Computed values

Within HSE06 hybrid DFT, Ba2Pd3SiZn4 (space group C222) is found to have an atomic volume of 21.3 Å^3/atom.
Ga4Al3PAs6 (space group R3m) was studied in GFN1-xTB (tight binding), where its atomic volume equals 22.8 Å^3/atom.
Sr2Se3 (strontium selenide) (space group P-1) was studied in PET-MAD-S 1.6 (machine-learned potential), where its atomic volume equals 30.2 Å^3/atom.
In the lab, IrPb (P63/mmc) shows a volume of 19.21 Å³/atom (diffraction). Within DFT-LDA, the Ir-Pb compound IrPb (space group Cmcm) is found to have an atomic volume of 20.2 Å^3/atom.
Within r2SCAN meta-GGA, CdInBiTe (cadmium indium bismuth telluride) (space group R3m) is found to have an atomic volume of 37.0 Å^3/atom.
Au5Ag (space group P-62m) was studied in DFT (PBEsol), where its atomic volume equals 16.9 Å^3/atom.
the Ti-Pd-Au-Zn compound Ti8PdAuZn2 (space group I4/mmm) was studied in DFT (PBEsol), where its atomic volume equals 15.9 Å^3/atom.
Within r2SCAN meta-GGA, the U-Ni-Al compound U2Ni3Al (space group P6_3/mmc) (remark: doubtful) is found to have an atomic volume of 15.1 Å^3/atom.
the Pd-Ni-Au-Sn compound PdNi6Au3Sn2 (space group P-3m1) was studied in r2SCAN meta-GGA, where its atomic volume equals 14.1 Å^3/atom.
Within r2SCAN meta-GGA, Y4CNS2 (space group P2/m) (+1.6% biaxial strain in the (001) plane) is found to have an atomic volume of 18.7 Å^3/atom.
When CuF2 (P21/c) is measured, the volume is 11.45 Å³/atom (diffraction). CuF2 (copper fluoride) (space group Cmce) was studied in rVV10 (remark: not the ground state), where its atomic volume equals 11.9 Å^3/atom.
Measurements on SO3 (Pna21) find a volume of 14.34 Å³/atom (diffraction). SO3 (space group P6_322) was studied in WC, where its atomic volume equals 7.5 Å^3/atom.